Calculations on LaFe2Zn2C in #123 with r2SCAN+rVV10 yield a ΔEf of -0.1 eV per atom. With PET-OMat-S (machine-learned potential), we obtain for Ta3V4 in #139 a ΔEf of 0.0 eV per atom. With MN15, we obtain for alpha-PbO in P4/nmm (-2% uniaxial strain along [100]) a calculated VBM–CBM gap of 3.4 eV. Experiment gives unstrained PbO (tetragonal, P4/nmm) a band gap of 1.9 eV (indirect). Calculations on IrRu3 in #12 with DFT-PBEsol yield a ΔEf of 0.0 eV per atom. With PET-OMat-S (machine-learned potential), we obtain for Ca2ZrO4 in #139 a minimum optical phonon frequency ω_min at the Γ point (imaginary modes negative) of -131.1 cm-1. Calculations on Al2Co5Ni in #139 with BEEF-vdW yield a ΔEf of -0.2 eV per atom. With hybrid DFT (HSE06), we obtain for Fe3Co3Pt2 in #69 a density of states within about 0.2 eV of the Fermi energy of 0.221 states/eV per atom, a spin polarisation of the electronic states near the Fermi level of -36.32 % and a highest spin magnetic moment among all atomic sites of 3.378 μ_B. With DFT-PBEsol, we obtain for Sc6Bi2SbTe3 in #12 a density of states within about 0.4 eV of the Fermi energy of 0.552 states/eV per atom. Calculations on C6H10N2O4 in #72 (under an applied pressure of 4 GPa) with r2SCAN+D3(BJ) yield a V/N of 7 A^3/atom. Experimentally, C6H10N2O4 (Ibam) at ambient pressure has a volume of 8.17 Å³/atom (293 K, diffraction). Calculations on B5P2AsSb2 in #160 with DFT-PBEsol yield a ΔEf of 0.1 eV per atom. With HSEsol, we obtain for 1T-Nb2CS2 (under an applied pressure of 1.5 GPa) a density of states within about 0.2 eV of the Fermi energy of 0.229 states/eV per atom. Calculations on TiAs4 in #65 with rVV10 yield a bulk elastic modulus of 69 GPa.